Simulation summary

Within vdW-DF3-opt2, carbon-site selenium (Se$_\text{C}$) in 211 MAX phase vanadium aluminium carbide (1 in 8) is found to have a near-Fermi-level density of states (DOS, window half-width ≈ 0.4 eV) of 0.646 states/eV per atom.

Within r2SCAN+D3(BJ), Zr substituting for La in LaF3 (space group P63/m) (1 in 12) is found to have a M$_{tot}$ per cell of 1 μB and a largest local spin magnetic moment μ$_{spin}$ of 0.560 μB.

dicopper tin trisulfide (Cu$_2$SnS$_3$) (space group Cm, No. 8) was studied in DFT (r2SCAN), where its volume per atom equals 20.0 Å³ per atom. As measured, Cu2SnS3 (Cc) has a volume of 20.11 Å³/atom (diffraction).

Within hybrid DFT (HSE06), Cd5Se3Te2 (space group I-4m2) is found to have a calculated maximum bandgap in the neighbourhood of the Fermi energy of 1.388 eV and a calculated energy gap between occupied and unoccupied states of 1.388 eV. In experiments on CdSe0.6Te0.4 (hexagonal, P63mc), the band gap is 1.55 eV (film, optical absorption).

Neutral strontium on the magnesium site (SrMg) (next to 8 Mg, 2 Sr and 2 Zn) in SrMg$_4$Zn (space group Pmma, No. 51) (24-atom cell, from the pure elements) was studied in DFT-PBEsol, where its formation energy E$_f$ equals 0.61 eV.

Nb$_2$VC$_2$ (space group C2/m, No. 12) was studied in DFT (r2SCAN), where its near-Fermi-level density of states (DOS, window half-width ≈ 0.2 eV) equals 0.409 states/eV per atom.

Within hybrid DFT (HSE06), a (11$\bar{2}$0) slab of FrLuSe$_2$ (about 8 Å thick (on the ordered crystal's own axes), with Tl for the outermost Fr) is found to have an ionization potential of 5.49 eV.

The (010) surface of LuMoO4Cl (space group P-1) (11.9 Å film) was studied in DFT-PBEsol, where its E$_{vac}$ − E$_{CBM}$ equals 5.23 eV.

A neutral Se vacancy (site 7 of 7) in Ta2W2SSe7 (space group Pm) (24-atom cell) was studied in vdW-DF-cx, where its near-Fermi-level density of states (DOS, window half-width ≈ 0.4 eV) equals 0.471 states/eV per atom.

Within r2SCAN+rVV10, an isolated sheet of PbCdBr$_2$I$_2$ (space group C2/m, No. 12) (4 layers) is found to have an E$_{vac}$ − E$_{CBM}$ of 3.73 eV.

CaPtAl(0 1 0) surface (space group Pbcm, No. 57) (11.3 Å film) was studied in r2SCAN+SOC (remark: doubtful: it includes the strain energy of another functional's geometry), where its surface energy σ equals 1.43 J m⁻².

Neutral rhodium on the gold site (RhAu) in NbRhAu (space group I4mm, No. 107) (27-atom cell, from the pure elements) was studied in AM05 (remark: doubtful: it includes the strain energy of another functional's geometry), where its formation energy E$_f$ equals -0.14 eV.

Pt$_2$NiCuAl$_6$(0 1 0) surface (space group Cm, No. 8) (4.1 Å film) was studied in hybrid DFT (HSE06), where its calculated VBM–CBM gap equals 0.00 eV.

SrB$_2$C$_2$(1 0 0) surface (space group I4/mcm, No. 140) (10.8 Å film) was studied in LAK, where its ionization potential equals 4.58 eV.

Zn$_5$S$_3$Se$_2$ (space group Immm, No. 71) was studied in MS-B86bl (remark: doubtful: it includes the strain energy of another functional's geometry), where its E$_{form}$ equals -0.34 eV per atom.

Au2CdSiSe4 (space group Pmn21) was studied in hybrid DFT (HSE06), where its volume per atom equals 26.6 Å³ per atom.

Within BEEF-vdW, nickel-site iron (FeNi) in BaNiGa$_2$ (space group Cmcm, No. 63) (1 in 8) is found to have a near-Fermi-level density of states (DOS, window half-width ≈ 0.4 eV) of 0.629 states/eV per atom, a spin polarization P close to the Fermi level of -6.01 % and a largest local spin magnetic moment μ$_{spin}$ of 2.144 μB.

Titanium-site ruthenium (RuTi) in pseudobrookite-type dialuminium titanium pentaoxide (25% Ru) was studied in DFT-PBEsol (remark: doubtful: the cell isn't fully relaxed), where its M$_{tot}$ per cell equals 2 μB and its largest local spin magnetic moment μ$_{spin}$ equals 1.146 μB.

A (110) slab of Ti$_2$MoAl (about 14 Å thick, with W for the outermost Ti) was studied in mBEEF, where its near-Fermi-level density of states (DOS, window half-width ≈ 0.2 eV) equals 0.636 states/eV per atom.

Within DFT (r2SCAN), KZnSb(11$\bar{2}$0) surface (space group P6$_3$/mmc, No. 194) (6.7 Å film) is found to have an ionization potential of 4.05 eV.

A neutral Ge vacancy in Ba2GeO2Te2 (space group P21/m) (28-atom cell, from the pure elements) was studied in DFT-PBEsol, where its formation energy E$_f$ equals 4.04 eV.

Within BLYP, Ca$_3$Cu$_2$Mn$_2$Sb$_4$ (space group P$\bar{3}$m1, No. 164) is found to have a near-Fermi-level density of states (DOS, window half-width ≈ 0.4 eV) of 0.351 states/eV per atom and a largest local spin magnetic moment μ$_{spin}$ of 3.944 μB.

Within r2SCAN+D3(BJ), an isolated sheet of PtOF$_2$ (space group Pca2$_1$, No. 29) (1 layer) is found to have an ionization potential of 9.30 eV.

D1a MoNi$_4$(1 0 0) surface (11.3 Å film) was studied in OFR2 (remark: doubtful: it includes the strain energy of another functional's geometry), where its surface energy σ equals 3.03 J m⁻².

Within hybrid DFT (HSE06), a (110) film of SnAu (about 15 Å thick, with Al for the outermost Sn) is found to have a near-Fermi-level density of states (DOS, window half-width ≈ 0.2 eV) of 0.349 states/eV per atom.

Within BEEF-vdW, BaMg2Au (space group Cmcm) (remark: doubtful: it includes the strain energy of another functional's geometry) is found to have an E$_{form}$ of -0.44 eV per atom.

Within EAM (force field), Ni$_5$Cu$_6$ (space group C2/m, No. 12) (remark: without LO-TO splitting) is found to have a highest-frequency Γ mode without LO–TO splitting of 257 cm-1.

Mg$_3$TiRh$_4$ (space group R$\bar{3}$m, No. 166) was studied in PET-OMAD-S (machine-learned potential), where its B$_0$ equals 140 GPa.

A (110) slab of YbIr (about 12 Å thick) was studied in hybrid DFT (HSE06), where its work function Φ equals 3.44 eV.

Within PBEsol+D3(BJ), bromine-site chlorine (ClBr) in Ca$_3$Cu$_2$O$_4$Br$_2$ (space group I4/mmm, No. 139) (10% Cl) is found to have a near-Fermi-level density of states (DOS, window half-width ≈ 0.4 eV) of 0.147 states/eV per atom.

Within DFT (r2SCAN), CsKOs$_2$F$_{12}$ (space group R$\bar{3}$m, No. 166) is found to have a strong optical absorption onset E$_{onset}$ at 10 μm⁻¹ of 4.673 eV, a R(589 nm) of 6.422 %, a n(589 nm) of 1.679, an optical extinction coefficient at a wavelength of 589 nm of 0.000 and an optical extinction coefficient at a wavelength of 193 nm of 0.071.

Within vdW-DF2, LaSc$_2$Ga$_4$ (space group Immm, No. 71) (remark: doubtful: it includes the strain energy of another functional's geometry) is found to have an E$_{form}$ of -0.47 eV per atom.